Rb2Ni(PO4)(OH) (space group Cc, No. 9); DFT-r2SCAN; E_form: -1.9 eV atom⁻¹
Ta2CN2 (space group P-3m1, No. 164), compare: mixture; PBE against the same mixture; formation energy from competing phases (GGA-PBE): 316 meV atom⁻¹
P4TeS4 (space group P-1, No. 2); r²SCAN+D4; E_form: -0.1 eV atom⁻¹
ordered Cs0.5Li0.5Br (space group P4/nmm, No. 129); DFT-HSE06; calculated band gap E_g: 5.4 eV
EuHgPb (space group P63mc, No. 186); r²SCAN+rVV10; E_form: -0.6 eV atom⁻¹
U4Ru7As6 (space group Im-3m, No. 229); DFT-PBE; density: 12.08 g/cm³; energy above the convex hull of competing phases: -86 meV atom⁻¹; E_coh: 5.86 eV atom⁻¹; N(E_F): 0.96 per eV per atom
V2GaB2 (space group Pmmn); DFT-r2SCAN; E_form: -0.6 eV atom⁻¹
SiB4O8 (space group R3); DFT-r2SCAN; calculated direct band gap: 6.70 eV
Os2FeSi (space group Fm-3m, No. 225); DFT-r2SCAN; magnetization M: 1.0 μ_B/atom
BaZr(PO4)2 (space group P-3m1, No. 164); DFT-r2SCAN; volume per atom: 15 Å³ per atom
EuYCo2O6 (space group Pmc21, No. 26); DFT-r2SCAN; magnetization M: 0.0 μ_B/atom
InIrS (space group Pmn21, No. 31); DFT-r2SCAN; volume per atom: 18 Å³ per atom
PbYCl5 (space group C2/c, No. 15); r²SCAN+rVV10; E_form: -2.1 eV atom⁻¹
Li5NiSb2 (space group P-4m2, No. 115); DFT-r2SCAN; density: 4.41 g/cm³; energy above the convex hull of competing phases: 81 meV atom⁻¹; E_coh: 2.76 eV atom⁻¹; N(E_F): 0.35 per eV per atom
GdMgCu2 (space group Fm-3m, No. 225); DFT-r2SCAN; density: 6.95 g/cm³; energy above the convex hull of competing phases: 46 meV atom⁻¹; E_coh: 3.52 eV atom⁻¹; N(E_F): 0.60 per eV per atom
RbKSrWO5 (space group Ama2); DFT-r2SCAN; volume per atom: 18 Å³ per atom
BaSb2O6 (space group P63/mcm, No. 193); DFT-r2SCAN; magnetization M: 0.0 μ_B/atom
GdRh5In4 (space group P4/m, No. 83); DFT-r2SCAN; magnetization M: 0.7 μ_B/atom
Sc2O2(SO4) (space group C2/c, No. 15); r²SCAN+rVV10; density: 3.99 g/cm³; energy above the convex hull of competing phases: 56 meV atom⁻¹; E_coh: 6.01 eV atom⁻¹
Na2HPO4 (space group P21, No. 4); DFT-HSE06; calculated band gap E_g: 6.8 eV
Cs2FeAuF6 (space group P4/mmm, No. 123); DFT-r2SCAN; r2SCAN saturation magnetization μ_0M_s: 0.00 T
LiScMgPt (space group P4/nmm, No. 129); DFT-r2SCAN; magnetization M: 0.0 μ_B/atom
RbNdTe2 (space group R-3m); r²SCAN+rVV10; volume per atom: 39 Å³ per atom [measured: volume 38.70 Å³/atom (diffraction)]
BaBe2P2 (space group I4/mmm, No. 139); DFT-PBE; volume per atom: 18 Å³ per atom